DFT results

With PBE, we obtain for MgCdZnS3 in P3m1 (-1.2% biaxial strain in the (0001) plane) an atomic volume of 22.7 Å³/atom.

Calculations on α-GeTe in R3m (-0.8% biaxial strain in the (0001) plane) with HSE06@PBE yield a calculated band-gap energy of 0.55 eV. Experiment gives unstrained GeTe (distorted rock salt, R3m) a band gap of 0.6 eV.

Calculations on LiScN₂Br₂ in P2₁/c with PET-MAD-S 1.6 (machine-learned potential) (remark: without LO-TO splitting) yield a highest phonon wavenumber at q = 0 (without LO–TO splitting) of 1884 cm^-1.

Calculations on elpasolite cesium sodium indium chloride with vdW-DF2 yield a Poisson's ratio νH in the Hill approximation of 0.273, a polycrystalline longitudinal sound velocity of 3.506 km/s, a transverse wave speed cT in a polycrystalline solid of 1.959 km/s and a ΘD (elastic) of 205.6 K.